First-principles data

- cubic Li9NS3 [Pm-3m]: PET-OMat-S (machine-learned potential) E_form -1.07 eV/atom
- tetragonal TaCu2Zn3 [P4/mmm]: PET-OMat-S (machine-learned potential) E_form -0.07 eV/atom
- ferroelectric LiTaO3 [R3c]: r2SCAN meta-GGA E_form -2.95 eV/atom [expt.: formation enthalpy = -1416 kJ/mol, or -2.935 eV/atom (rhombohedral, powder, 298 K, oxide melt solution calorimetry with thermochemical cycle)]
- orthorhombic RbKAgTiOF5 [Imm2]: HSE06 hybrid DFT E_form -2.81 eV/atom
- tetragonal CaNiCuSi2 [I-4m2]: SOGGA11 E_form -0.51 eV/atom
- monoclinic MgHgZnTe3 [Cm]: PET-OMAD-S (machine-learned potential) E_form -0.44 eV/atom
- CdTa2O6 [Imm2]: MACE-MPA-0 (machine-learned potential) E_form -2.62 eV/atom
- tetragonal ordered Sn0.5Si0.5O2 [I-4]: DFT (PBEsol) E_form -2.06 eV/atom
- tetragonal AgLaSn [I4/mmm]: SCAN (remark: doubtful: it includes the strain energy of another functional's geometry) E_form -0.57 eV/atom
- monoclinic Ag5InF8 [C2/m]: AM05 (remark: doubtful: it includes the strain energy of another functional's geometry) E_form -1.25 eV/atom
- monoclinic Na4IrO4 [C2/m]: MACE-MPA-0 (machine-learned potential) E_form -1.34 eV/atom
- tetragonal CaMgZn2Cd [I-4m2]: DFT (PBEsol) E_form -0.20 eV/atom